Calculated properties

With rev-vdW-DF2, we obtain for MoZrSe4 in P-6m2, no. 187 a lattice parameter a of 3.490 Å, a c of 12.94 Å, a theoretical density of 6.122 g/cc, an average nearest-neighbor distance of 2.625 Å, a shortest Se–neighbor distance in the first coordination shell of 2.583 Å and a maximum distance from Se to its first-shell neighbors of 2.668 Å.

With PBEsol, we obtain for MnFeCo2Ni4 in Pmm2, no. 25 a lattice parameter a of 3.477 Å, a unit cell dimension b of 3.491 Å, a c of 6.991 Å, a theoretical density of 9.068 g/cc, an average nearest-neighbor distance of 2.451 Å and a shortest Ni–neighbor distance in the first coordination shell of 2.436 Å.

With PBE+U, we obtain for NaFeNbO4 in P4_322, no. 95 a lattice parameter a of 6.498 Å and a c of 8.511 Å.

Calculations on Cd2Mg6S5Se3 in P3m1, no. 156 (under biaxial strain of +3% in the (0001) plane) with PBEsol yield a lattice parameter a of 4.232 Å, a c of 25.93 Å, a theoretical density of 3.171 g/cc, an average nearest-neighbor distance of 2.497 Å, a shortest S–neighbor distance in the first coordination shell of 2.439 Å and a maximum distance from S to its first-shell neighbors of 2.554 Å.

With r²SCAN, we obtain for ZrTiNb2N4 in R3m a lattice parameter a of 3.125 Å, a c of 30.54 Å, a theoretical density of 7.347 g/cc, an average nearest-neighbor distance of 2.189 Å, a shortest Zr–neighbor distance in the first coordination shell of 2.243 Å and a maximum distance from Zr to its first-shell neighbors of 2.263 Å.

With PBE, we obtain for CsCl-type HfRu a lattice parameter a of 3.242 Å, a theoretical density of 13.62 g/cc and an average nearest-neighbor distance of 2.808 Å. Experiment gives it a = 3.225 Å (diffraction).

Calculations on Ni2AlAs in Pmc21 (+2% biaxial strain in the (100) plane) with PBEsol yield a lattice parameter a of 3.480 Å, a unit cell dimension b of 5.679 Å, a c of 5.356 Å, a theoretical density of 6.879 g/cc, an average nearest-neighbor distance of 2.346 Å and a shortest Al–neighbor distance in the first coordination shell of 2.381 Å.

With PBEsol, we obtain for HfFe2 in Fd-3m, no. 227 (ferromagnetic) a lattice parameter a of 6.873 Å, a theoretical density of 11.87 g/cc and an average nearest-neighbor distance of 2.570 Å. As measured, HfFe2 (C15, Fd-3m) has a = 7.028 Å (298 K).

With r²SCAN, we obtain for GeSi4C5 in Cm, no. 8 (under biaxial strain of +3% in the (100) plane) a lattice parameter a of 16.36 Å, a unit cell dimension b of 3.168 Å, a c of 4.603 Å, a theoretical density of 3.553 g/cc, an average nearest-neighbor distance of 1.837 Å and a shortest Ge–neighbor distance in the first coordination shell of 1.979 Å.

With LDA, we obtain for BaPd5 in P6/mmm, no. 191 a lattice parameter a of 5.434 Å, a c of 4.292 Å, a theoretical density of 10.13 g/cc, an average nearest-neighbor distance of 2.738 Å, a shortest Pd–neighbor distance in the first coordination shell of 2.658 Å and a maximum distance from Pd to its first-shell neighbors of 2.717 Å. Measurements on it find a = 5.54, c = 4.33 Å (CaCu5 type, X-ray powder diffraction) and a density of 9.66 g/cm³ (CaCu5 type, X-ray density, X-ray powder diffraction).

With LDA, we obtain for ScCu2InO4 in C2/m, no. 12 a lattice parameter a of 11.48 Å, a unit cell dimension b of 3.223 Å, a c of 5.609 Å, a theoretical density of 5.691 g/cc, an average nearest-neighbor distance of 1.881 Å and a β (conventional cell) of 99.48 °.

With PBEsol, we obtain for Zn3SeTe2 in I-4m2, no. 119 (I-4m2-ordered) a lattice parameter a of 4.190 Å, a c of 17.68 Å, a theoretical density of 5.674 g/cc and an average nearest-neighbor distance of 2.543 Å.

Calculations on ThGa in Pnma (-1.5% uniaxial strain along [001]) with r²SCAN yield a lattice parameter a of 16.52 Å, a unit cell dimension b of 4.140 Å, a c of 5.981 Å, a theoretical density of 9.802 g/cc, an average nearest-neighbor distance of 2.874 Å and a shortest Th–neighbor distance in the first coordination shell of 3.120 Å. As measured, ThGa (Pnma) has a = 16.346, b = 4.136, c = 6.053 Å (diffraction, on the paper's own axes).

Calculations on chalcopyrite CuInSe2 in I-42d with PBE yield a lattice parameter a of 5.869 Å, a c of 11.81 Å, a theoretical density of 5.492 g/cc, an average nearest-neighbor distance of 2.500 Å, a shortest Cu–neighbor distance in the first coordination shell of 2.449 Å and a maximum distance from Cu to its first-shell neighbors of 2.449 Å. Measurements on it find a = 5.76 Å and a density of 5.77 g/cm³ (chalcopyrite).

With PBEsol, we obtain for Ga3AlAs4 in Cm, no. 8 (under biaxial strain of -0.5% in the (001) plane) a lattice parameter a of 13.21 Å, a unit cell dimension b of 3.987 Å, a c of 6.955 Å, a theoretical density of 4.929 g/cc, an average nearest-neighbor distance of 2.445 Å and a shortest Ga–neighbor distance in the first coordination shell of 2.443 Å.

Calculations on D023 HfAl3 with r²SCAN yield a lattice parameter a of 3.973 Å, a c of 17.05 Å, a theoretical density of 6.401 g/cc, an average nearest-neighbor distance of 2.810 Å, a shortest Al–neighbor distance in the first coordination shell of 2.809 Å and a maximum distance from Al to its first-shell neighbors of 2.983 Å. In the lab, it shows a = 3.988, c = 17.14 Å (powder X-ray diffraction) and a density of 6.31 g/cm³ (X-ray).